formula & space group & system & functional & remark & result & lab value \\
\hline
In₂Al₃N₃P₂ & R3m, rhombohedral & - & LDA & - & mean atomic volume 15.5 Å^3/atom & - \\
rocksalt BaO & - & - & rigid-ion Morse (force field) & - & mean atomic volume 20.8 Å^3/atom & - \\
LaCo₂Si & R3̄m, rhombohedral & - & MACE-MPA-0 (machine-learned potential) & without LO-TO splitting & highest optical phonon frequency at Γ 377 cm⁻¹ & - \\
Rb₂KInI₄ & P2/m, monoclinic & - & r²SCAN & - & E_form -1.53 eV per atom & - \\
ZnCd₂S₃ & P3̄m1, trigonal & - & N12-SX & - & calculated energy band gap 0.92 eV & - \\
L12 Ni₃Ge & - & - & HISS & - & mean atomic volume 10.8 Å^3/atom & - \\
rocksalt ZnO & Fm3̄m, cubic & +1% uniaxial strain parallel to [001] & TPSS & - & mean atomic volume 9.9 Å^3/atom & unstrained ZnO (P63mc): volume 11.90 Å³/atom (298 K, diffraction) \\
CuAu-ordered CuInS₂ & - & -0.5% (001) biaxial strain & GGA-PBEsol & without LO-TO splitting & highest optical phonon frequency at Γ 306 cm⁻¹ & unstrained CuInS2 (I-42d): highest zone-centre phonon 328 cm⁻¹ (infrared spectroscopy) \\